Calculated properties

ScSI (No. 59) | r²SCAN+rVV10 | volume 29.5 Å³ per atom
T′-Nd2CuO4 (I4/mmm) | vdW-DF2 (remark: the same as without the splitting, since it is a metal in vdW-DF2) | highest zone-center phonon frequency with LO-TO splitting 475 cm-1
rock-salt TiN (Fm-3m) | HSE06+D3 | volume 9.0 Å³ per atom [experiment: volume 9.49 Å³/atom (diffraction)]
monoclinic gallium(III) sulfide | rVV10 (remark: without LO-TO splitting) | highest optical phonon frequency at Γ 372 cm-1 [experiment: highest zone-centre phonon 411 cm⁻¹ (powder, infrared spectroscopy)]
NdPt2 (Fd-3m) | r²SCAN | lattice constant a 7.757 angstrom [experiment: a = 7.694 Å (diffraction)]
rhodochrosite (manganese carbonate) (No. 167) | PBE+U (remark: in its own antiferromagnetic order) | magnetization M 0.00 Bohr magnetons per atom
fluorite-type lanthanum dihydride | GGA-PBE | enthalpy of formation -0.63 eV/atom [experiment: formation enthalpy -49.6 kcal/mol (from dissociation pressures)]
zinc-blende CdTe (F-43m) | HSEsol | elastic tensor component C33 56.8 GPa | elastic tensor component C44 21.8 GPa | elastic tensor component C66 21.8 GPa [experiment: C44 20.18 GPa (single crystal, 300 K)]
Pt₂Ce (No. 227) | PBE0 | Ce spin moment 1.00 μB
face-centered tetragonal indium, on the r2SCAN structure | RPA | K0 44 GPa [experiment: bulk modulus 39.6 GPa (isothermal)]
Co2FeGa (Fm-3m) | OFR2 | Co spin moment 1.24 μB | Fe spin moment 2.79 μB
cerium monosilicide (No. 62) | r²SCAN0 | Ce spin moment 1.22 μB